Calculated properties

Task: estimate the DFT (r2SCAN) result for CuFeOS (P3m1, #156) (cell parameters taken from CuFeOSe).
Answer: mean density of states in a window of roughly ±0.2 eV centred on E_F 0.548 states/eV per atom, average electron speed at the Fermi level 1.813 10⁵ m/s, spin polarization near the Fermi level -48.12 % and maximum local spin moment 3.568 Bohr magnetons

Task: estimate the revPBE+D3(BJ) result for CdSn2ZnO4 (Pmm2) (at 6 GPa) (remark: doubtful: it relaxed to a cell whose proportions differ from the given one's by over 8%).
Answer: mean density of states in a window of roughly ±0.2 eV centred on E_F 0.093 states/eV per atom

Q: What does DFT (LDA) give for WZrS₂Te₂ (P-6m2, #187) (+0.5% isotropic strain within the (0001) plane)?
A: The mean density of states in a window of roughly ±0.2 eV centred on E_F is 0.402 states/eV per atom.

Q: What does SCAN give for W₄MoN₅ (P-6m2, #187) (ε_[0001] = -0.5%, uniaxial)?
A: The mean density of states in a window of roughly ±0.2 eV centred on E_F is 0.518 states/eV per atom.

Task: estimate the LDA+SOC result for NiAs-type NbS.
Answer: mean density of states in a window of roughly ±0.2 eV centred on E_F 0.676 states/eV per atom and average electron speed at the Fermi level 5.051 10⁵ m/s

Q: What does DFT-PBEsol give for MnFe₂Co₂ (Fmmm, #69)?
A: The mean density of states in a window of roughly ±0.2 eV centred on E_F is 1.399 states/eV per atom, the spin polarization near the Fermi level is -16.77 % and the maximum local spin moment is 2.340 Bohr magnetons.

Q: What does WC give for Sr2TiNbO6 (P4/mmm) (+0.5% biaxial strain in the (001) plane)?
A: The mean density of states in a window of roughly ±0.2 eV centred on E_F is 0.190 states/eV per atom.

Q: What does DFT-PBEsol give for L12 Pt3Ag (Pm-3m) (+1.5% biaxial strain in the (110) plane, other dimensions held)?
A: The mean density of states in a window of roughly ±0.2 eV centred on E_F is 0.921 states/eV per atom, the E(ε) − E(0) is 11.12 meV per atom and the ⟨σ_∥⟩ (tension positive) is 7.367 GPa.

Q: What does DFT-PBE give for NbMoN₂ (Pmm2, #25)?
A: The mean density of states in a window of roughly ±0.2 eV centred on E_F is 0.410 states/eV per atom and the average electron speed at the Fermi level is 4.400 10⁵ m/s.

Task: estimate the WC result for Hf₃CN₂ (I4/mmm, #139).
Answer: mean density of states in a window of roughly ±0.2 eV centred on E_F 0.237 states/eV per atom

Q: What does DFT (r2SCAN) give for A15 Cr₃Si?
A: The mean density of states in a window of roughly ±0.2 eV centred on E_F is 0.648 states/eV per atom.

Q: What does DFT-PBEsol give for cubic Laves phase ZrV₂?
A: The mean density of states in a window of roughly ±0.2 eV centred on E_F is 1.920 states/eV per atom.

Task: estimate the WC result for HfN (P63mc).
Answer: mean density of states in a window of roughly ±0.2 eV centred on E_F 0.673 states/eV per atom and average electron speed at the Fermi level 4.265 10⁵ m/s

Task: estimate the DFT (LDA) result for NbWO₅ (I4mm, #107) (cell parameters taken from TiWO₅).
Answer: mean density of states in a window of roughly ±0.2 eV centred on E_F 0.252 states/eV per atom

Q: What does DFT-PBEsol give for NaCuB2Te4 (I422) (at 2 GPa)?
A: The mean density of states in a window of roughly ±0.2 eV centred on E_F is 0.132 states/eV per atom.

Task: estimate the DFT-PBEsol result for LiOsCa₂O₆ (Fm-3m, #225) (at 6 GPa).
Answer: mean density of states in a window of roughly ±0.2 eV centred on E_F 0.390 states/eV per atom

Q: What does DFT-PBEsol give for YTi₂S₄I (P4/mmm, #123)?
A: The mean density of states in a window of roughly ±0.2 eV centred on E_F is 0.483 states/eV per atom.

Q: What does DFT-PBEsol give for Ti2GeO3 (P-6m2)?
A: The mean density of states in a window of roughly ±0.2 eV centred on E_F is 0.655 states/eV per atom.

Task: estimate the DFT (r2SCAN) result for WTi₂VSi₄ (Pmm2, #25).
Answer: mean density of states in a window of roughly ±0.2 eV centred on E_F 0.439 states/eV per atom

Task: estimate the DFT-PBEsol result for MgTi (R-3m, #166) (cell parameters taken from MgHf).
Answer: mean density of states in a window of roughly ±0.2 eV centred on E_F 1.010 states/eV per atom and average electron speed at the Fermi level 2.414 10⁵ m/s

Task: estimate the DFT (LDA) result for VSnTe₄ (P2/m, #10).
Answer: mean density of states in a window of roughly ±0.2 eV centred on E_F 0.635 states/eV per atom and maximum local spin moment 0.005 Bohr magnetons

Q: What does DFT-PBE give for a 2D slab of MoReS₄ (isotropic in-plane strain of +2.4%)?
A: The mean density of states in a window of roughly ±0.2 eV centred on E_F is 0.558 states/eV per atom, the E(ε) − E(0) is 7.381 meV per atom and the average in-plane stress σ_2D (+ tensile, − compressive) is 1.423 N/m.

Q: What does DFT-PBEsol give for TiWCN (P3m1, #156) (ε_[0001] = -1%, uniaxial)?
A: The mean density of states in a window of roughly ±0.2 eV centred on E_F is 0.495 states/eV per atom, the average electron speed at the Fermi level is 2.355 10⁵ m/s, the spin polarization near the Fermi level is -1.61 %, the maximum local spin moment is 0.322 Bohr magnetons, the E(ε) − E(0) is 2.586 meV per atom and the axial stress under uniaxial loading (tensile positive) is -7.839 GPa.

Q: What does DFT-PBE give for Ge₃Pb₂C₃ (P3m1, #156)?
A: The mean density of states in a window of roughly ±0.2 eV centred on E_F is 0.336 states/eV per atom.

Task: estimate the AM05 result for alpha-MoB2 (P6/mmm).
Answer: mean density of states in a window of roughly ±0.2 eV centred on E_F 0.478 states/eV per atom and average electron speed at the Fermi level 6.590 10⁵ m/s

Q: What does DFT (r2SCAN) give for BaCaPd₄As₄ (I4/mmm, #139)?
A: The mean density of states in a window of roughly ±0.2 eV centred on E_F is 0.295 states/eV per atom.

Task: estimate the DFT-PBEsol result for CdIn2SnO6 (P-6m2) (on the lattice of CdIn2GeO6).
Answer: mean density of states in a window of roughly ±0.2 eV centred on E_F 0.109 states/eV per atom

Q: What does PBE+D3(BJ) give for HfPtSe₂Te₂ (P2/m, #10)?
A: The mean density of states in a window of roughly ±0.2 eV centred on E_F is 0.292 states/eV per atom, the G_VRH is 14.88 GPa, the Young's modulus (Voigt–Reuss–Hill average) is 38.20 GPa and the ν_H is 0.284.

Q: What does DFT-PBEsol give for ZrNiSi₂ (Pmn2₁, #31) (-1% isotropic strain within the (001) plane)?
A: The mean density of states in a window of roughly ±0.2 eV centred on E_F is 0.297 states/eV per atom, the E(ε) − E(0) is 2.818 meV per atom and the ⟨σ_∥⟩ (tension positive) is -3.101 GPa.

Task: estimate the DFT (LDA) result for RuIrGeSi (P4mm, #99) (+1% isotropic strain within the (001) plane).
Answer: mean density of states in a window of roughly ±0.2 eV centred on E_F 0.553 states/eV per atom and average electron speed at the Fermi level 4.323 10⁵ m/s

Task: estimate the TPSS result for La2TiCoO6 (Fm-3m) (at 4 GPa).
Answer: mean density of states in a window of roughly ±0.2 eV centred on E_F 0.231 states/eV per atom, spin polarization near the Fermi level 99.99 % and maximum local spin moment 0.934 Bohr magnetons
Experimentally, La2TiCoO6 (P21/c) at ambient pressure has an ordered moment of 2.88 μB (for Co, 1.5 K, neutron powder diffraction).

Task: estimate the DFT-PBE result for Hf₂CN (P4/mmm, #123) (at 8 GPa).
Answer: mean density of states in a window of roughly ±0.2 eV centred on E_F 0.215 states/eV per atom and average electron speed at the Fermi level 9.136 10⁵ m/s